Computed values

Task: estimate the HISS result for a neutral O vacancy (site 1 of 3) in BaNbP2O8 (C2/m) (36-atom cell).
Answer: N(E) within ~0.4 eV of EF 0.144 states/eV per atom

Task: estimate the r2SCAN result for a Mn_{Ni} center in Pd3Ni (I4/mmm) (substitution level 1/8).
Answer: N(E) within ~0.4 eV of EF 1.136 states/eV per atom, spin polarization near EF -52.50 %, total spin magnetic moment of the cell 17.75 μ_B and maximum spin magnetic moment on a single atom 4.185 μ_B

Q: What does PBEsol give for Pd substituting for Cu in Hf3Co2Cu (P4/mmm) (1 in 4)?
A: The N(E) within ~0.4 eV of EF is 0.909 states/eV per atom, the spin polarization near EF is -2.50 %, the total spin magnetic moment of the cell is 2.552 μ_B and the maximum spin magnetic moment on a single atom is 0.443 μ_B.

Q: What does r2SCAN+rVV10 give for Fe3Ge (Fm-3m)?
A: The N(E) within ~0.4 eV of EF is 0.774 states/eV per atom, the spin polarization near EF is -49.39 % and the maximum spin magnetic moment on a single atom is 2.688 μ_B.
In the lab, Fe3Ge (Pm-3m) shows an ordered moment of 2.2 μB (for Fe, magnetization and Mossbauer spectroscopy).

Task: estimate the r2SCAN result for a Sb_{Bi} center in Ti4MoBi (C2/m) (substitution level 1/6).
Answer: N(E) within ~0.4 eV of EF 0.762 states/eV per atom

Task: estimate the PBEsol result for LaYMg4Cd2 (P4/mmm).
Answer: N(E) within ~0.4 eV of EF 0.439 states/eV per atom, Hill shear modulus 28.00 GPa, Young's modulus (Voigt–Reuss–Hill average) 70.05 GPa, elastic constant C11 90.26 GPa, elastic constant C12 17.31 GPa and elastic constant C13 33.84 GPa

Task: estimate the PBEsol result for Mg12PdIn3 (P4/mmm).
Answer: N(E) within ~0.4 eV of EF 0.389 states/eV per atom

Q: What does PBEsol give for La2Y3GaSe4 (Cm)?
A: The N(E) within ~0.4 eV of EF is 0.412 states/eV per atom and the mixing enthalpy with respect to I4/m La5GaSe4 and I4/m Y5GaSe4 is 20.51 meV per atom.

Task: estimate the LDA result for a Ga_{Si} center in ordered Ti5Ge1.5Si1.5 (P-62m) (substitution level 1/6).
Answer: N(E) within ~0.4 eV of EF 0.758 states/eV per atom

Task: estimate the HSE12s+SOC result for Au4In3Sb (Pmm2).
Answer: N(E) within ~0.4 eV of EF 0.294 states/eV per atom

Task: estimate the HSE06 result for TaMo2 (P-3m1).
Answer: N(E) within ~0.4 eV of EF 0.437 states/eV per atom

Task: estimate the r2SCAN result for Co5Ni4Cu2Ag (Cm).
Answer: N(E) within ~0.4 eV of EF 0.834 states/eV per atom, spin polarization near EF -65.43 % and maximum spin magnetic moment on a single atom 2.028 μ_B

Task: estimate the LDA result for a Cd_{Cu} center in CsUCuS3 (Cmcm) (Cd doping level: 25%).
Answer: N(E) within ~0.4 eV of EF 1.110 states/eV per atom, spin polarization near EF 95.62 %, total spin magnetic moment of the cell 8.999 μ_B and maximum spin magnetic moment on a single atom 1.908 μ_B

Q: What does TASK give for SrTcO3 (Imma)?
A: The N(E) within ~0.4 eV of EF is 0.613 states/eV per atom.

Q: What does r2SCAN+rVV10 give for HfSn3Te4 (I4mm)?
A: The N(E) within ~0.4 eV of EF is 0.704 states/eV per atom.

Task: estimate the BLYP result for a neutral Pt vacancy in CaPt4Ag (F-43m) (24-atom cell).
Answer: N(E) within ~0.4 eV of EF 0.564 states/eV per atom

Task: estimate the HSE06+D3(BJ) result for a Cl_{S} center (site 1 of 3) in PdNb2S6 (C2/m) (Cl doping level: 5.56%).
Answer: N(E) within ~0.4 eV of EF 0.115 states/eV per atom

Task: estimate the r2SCAN result for In7GeN6As2 (P1) (middle pair) (remark: doubtful).
Answer: N(E) within ~0.4 eV of EF 0.136 states/eV per atom and pair interaction energy (negative = attractive) 0.134 eV

Task: estimate the PBEsol result for a neutral Li vacancy in LiSnS2 (R-3m) (28-atom cell).
Answer: N(E) within ~0.4 eV of EF 0.339 states/eV per atom

Q: What does r2SCAN give for an Al_{Ge} center (site 2 of 4) in Zr2CuGe4 (Cmcm) (Al doping level: 12.5%)?
A: The N(E) within ~0.4 eV of EF is 0.324 states/eV per atom.

Task: estimate the PBEsol result for Nb5Al3 (I4/mcm).
Answer: N(E) within ~0.4 eV of EF 0.760 states/eV per atom

Task: estimate the optB88-vdW result for Cd substituting for In (site 3 of 3) in Sr2AuIn3 (Cm) (1 in 12).
Answer: N(E) within ~0.4 eV of EF 0.471 states/eV per atom

Q: What does HSE06 give for a Pt_{Rh} center in Ti3IrRhIn3 (P3) (substitution level 1/6)?
A: The N(E) within ~0.4 eV of EF is 0.333 states/eV per atom.

Task: estimate the r2SCAN result for a neutral Si vacancy (site 2 of 7) in GeSi7C2 (R3m) (30-atom cell).
Answer: N(E) within ~0.4 eV of EF 0.165 states/eV per atom

Q: What does OFR2 give for TaNbV2N4 (P-6m2)?
A: The N(E) within ~0.4 eV of EF is 0.308 states/eV per atom.

Task: estimate the HSE06 result for AgCu8Se6 (R-3).
Answer: N(E) within ~0.4 eV of EF 0.413 states/eV per atom

Q: What does r2SCAN give for a S_{N} center in Hf3Zn3N (Fd-3m) (substitution level 1/4)?
A: The N(E) within ~0.4 eV of EF is 0.532 states/eV per atom.

Task: estimate the vdW-DF-C09 result for Co5NiAl6 (P2/m).
Answer: N(E) within ~0.4 eV of EF 0.545 states/eV per atom

Task: estimate the PBEsol result for a neutral V_{Sb} center in Rh2PdSb (I4/mmm) (32-atom supercell).
Answer: N(E) within ~0.4 eV of EF 1.089 states/eV per atom

Task: estimate the r2SCAN result for a neutral V_{Mn} center in MnAu2 (Pnma) (24-atom supercell).
Answer: N(E) within ~0.4 eV of EF 0.380 states/eV per atom, spin polarization near EF -3.04 %, total spin magnetic moment of the cell 4.431 μ_B and maximum spin magnetic moment on a single atom 4.408 μ_B

Task: estimate the r2SCAN result for LaPt2Zn2 (P4/mmm).
Answer: N(E) within ~0.4 eV of EF 0.451 states/eV per atom

Q: What does r2SCAN give for Hg substituting for Ag in Ag3AsO4 (P-43n) (16.7% Hg)?
A: The N(E) within ~0.4 eV of EF is 0.115 states/eV per atom.